Simulation summary

* ZrSnS₃Se (No. 156), (0001) in-plane biaxial strain of -2.4%: GW (G0W0@PBE) calculated lowest direct bandgap 1.896 eV
* W₂MoReTe₈ (No. 6): optB88-vdW density of electronic states g(E) within roughly 0.4 eV on either side of the Fermi level 0.396 states/eV per atom
* Ti₂V₂Si₃Ge (No. 6): PBE+SOC calculated bandgap 0.00 eV
* Cs₂Se (No. 194): PBE mean atomic volume 43.5 Å³/atom
* PbSi3C2Ge2 (P3m1): PBE crystal density 5.693 g/cm³, mean distance to the closest neighbouring atom 2.170 Å, cell parameter a 3.198 Å, c 15.17 Å, mean radius of the first coordination shell around the lead site 2.479 Å
* In2GaSb2As (P3m1): SevenNet-0 (machine-learned potential) bulk modulus K 39 GPa
* Y4AgHg2Cd (R-3m): PBEsol C33 128.9 GPa, C44 26.33 GPa, VRH Poisson's ratio 0.319, longitudinal sound speed in the polycrystalline material 3.660 km s⁻¹, transverse acoustic velocity v_T in polycrystalline form 1.889 km s⁻¹, θ_D from elastic constants 217.4 K
* BaPb₂As₂O₈ (No. 1), (010) in-plane biaxial strain of +1%: PBE effective mass of electrons 0.52 m0
* In₇GaAs₈ (No. 6): r²SCAN mean atomic volume 27.8 Å³/atom
* Li₆CdIn₅ (No. 156), (0001) in-plane biaxial strain of -2.4%: rSCAN (remark: doubtful) density of electronic states g(E) within roughly 0.4 eV on either side of the Fermi level 0.127 states/eV per atom
* SrMg2As2 (P-3m1): r²SCAN mean atomic volume 25.0 Å³/atom
* Cd₃Se₂Te (No. 36), uniaxial strain ∥ [100]: -2.4%: bond-order (force field) E_strain 1.758 meV atom⁻¹, σ_uniaxial (tensile > 0) -0.955 GPa
* Sn₂BiNbO₆ (No. 123): MACE-MPA-0 (machine-learned potential) ΔH_f -1.48 eV atom⁻¹
* Bi₃Sb₂Te₅ (No. 166), P = 4.5 GPa: PBE density of electronic states g(E) within roughly 0.2 eV on either side of the Fermi level 0.514 states/eV per atom
* Nb₃WO₈ (No. 10), P = 20 GPa: WC density of electronic states g(E) within roughly 0.4 eV on either side of the Fermi level 0.396 states/eV per atom
* Mg₆ZnS₇ (No. 166): PBE effective mass of electrons 0.41 m0
* HfSiO₄ (No. 65): GW (G0W0@PBE) calculated bandgap 3.67 eV; vs measured: HfSiO4 (amorphous): band gap 6.0 eV
* TiNbAl₆ (No. 12), (100) in-plane biaxial strain of -2%: rev-vdW-DF2 mean atomic volume 15.4 Å³/atom
* NiAl₇ (No. 12), (001) in-plane biaxial strain of -2.25%: PBEsol mean atomic volume 14.6 Å³/atom
* Rh₃Pb₂S₂ (No. 166), +2% biaxial strain in (0001), no Poisson relaxation: LDA density of electronic states g(E) within roughly 0.2 eV on either side of the Fermi level 0.563 states/eV per atom, E_strain 12.23 meV atom⁻¹, avg. in-plane stress (+ = tension) 4.735 GPa
* SiGe (No. 166), (112̄0) in-plane biaxial strain of -1%: LDA (remark: without LO-TO splitting) ω_max(Γ) 490 1/cm; vs measured: Si0.5Ge0.5 (diamond-type random alloy, Fd-3m): highest zone-centre phonon 490 cm⁻¹ (film, 300 K, Raman scattering)
* InSc3N4 (P-6m2), +0.75% shear strain between [11-20] and [0001]: HSE06+D3(BJ)-ATM calculated bandgap 2.19 eV
* MgZnSe₂ (No. 166): PBE lowest Γ-point phonon frequency excluding acoustic modes (imaginary reported as negative) 38.46 1/cm
* Be12V (I4/mmm): PBEsol cell parameter a 7.219 Å, c 4.147 Å, crystal density 2.445 g/cm³, mean distance to the closest neighbouring atom 2.149 Å, minimum first-shell coordination distance d_min of V 2.518 Å, longest center-to-vertex distance in the V coordination polyhedron 2.755 Å; vs measured: a = 7.278, c = 4.212 Å, density 2.367 g/cm³ (X-ray density)
* Mo₄SSe₇ (No. 6), [100] axis strained by +2.4%, remaining dimensions unchanged: rev-vdW-DF2 effective mass of electrons 0.81 m0
* SnSiSe4 (C2), -1.5% biaxial strain in the (010) plane: PET-MAD-S 1.6 (machine-learned potential) mean atomic volume 30.6 Å³/atom
* Pb₅STe₄ (No. 139): revPBE effective mass of electrons 0.20 m0
* In₅AlP₆ (No. 115): PBEsol C13 54.91 GPa, C33 97.73 GPa, C44 45.18 GPa, VRH Poisson's ratio 0.290, empirical-model Hv 5.149 GPa, longitudinal sound speed in the polycrystalline material 5.090 km s⁻¹
* Al₂AsSb (No. 156): PW91 calculated lowest direct bandgap 0.326 eV
* Zn₃MoN₄ (No. 6): PET-OMAD-S (machine-learned potential) mean atomic volume 12.3 Å³/atom; vs measured: Zn3MoN4 (Pmn21): volume 12.33 Å³/atom (295 K, diffraction)
* GaTe, two-dimensional crystal: PBE+D3(BJ) ionization energy 5.32 eV
* MoSSe, sheet, +3% biaxial strain in its plane: GFN1-xTB (tight binding) calculated bandgap 0.82 eV